DFT results

Compound; Symmetry; Case; Theory; Calculated band gap [eV]; measured
In4Ga2Sb5As; P3m1, No. 156; -; v2-sregTM; 0.00; -
SrTe2; C2/c, No. 15; -; B3PW91; 1.20; -
hafnium oxide; Pca2_1, No. 29; +1.2% shear strain between [100] and [010]; PBEsol; 4.34; unstrained HfO2 (amorphous): band gap 5.7 eV (electron energy loss spectroscopy)
1T-hafnium disulfide; P-3m1, No. 164; -; LDA; 0.58; band gap 2.06 eV (20 K, transmittance and thermoreflectance)
Sc3Si5; P-62m, No. 189; -; HSE06; 0.00; -
Nb3Zn2In; P4/mmm; on the lattice of Hf3Zn2In; HSE06; 0.00; -
ZrTi2AgN; P4/mmm, No. 123; +2% uniaxial strain along [110]; r²SCAN; 0.00; -
Sr4Po3S; Pm-3m, No. 221; -; optB88-vdW; 1.76; -